Measurements on YMnO3 (Pnma) find an ordered moment of 3.89 μB (for Mn, 1.7 K, neutron powder diffraction). Within PBEsol, orthorhombic YMnO3 is found to have a maximum atom-resolved spin moment of 3.234 μ_B.

a (110)-oriented tetragonal Co1 Fe2 Mn1 surface (P4mm) (film 5.9 angstroms in thickness) was studied in PBEsol, where its D(E) averaged from about 0.2 eV below to about 0.2 eV above E_F equals 1.334 states/eV per atom, its near-E_F spin polarization equals 9.18 % and its maximum atom-resolved spin moment equals 2.926 μ_B.

The neutral magnesium vacancy (VMg) (site 2 of 2) in monoclinic ordered Mg0.4Cd0.2Zn0.4O (Cm) (30-atom supercell) was studied in HSE06, where its theoretical widest DOS gap near the Fermi level E_F equals 1.825 eV, its theoretical energy gap between occupied and unoccupied states equals 0.141 eV, its net spin magnetisation per cell equals 2 μ_B and its maximum atom-resolved spin moment equals 0.488 μ_B.

Within PBE, a (11-20)-oriented trigonal Al2 As1 Bi1 surface (P3m1) (film 6.4 angstroms in thickness) is found to have an E_vac − E_VBM of 4.53 eV.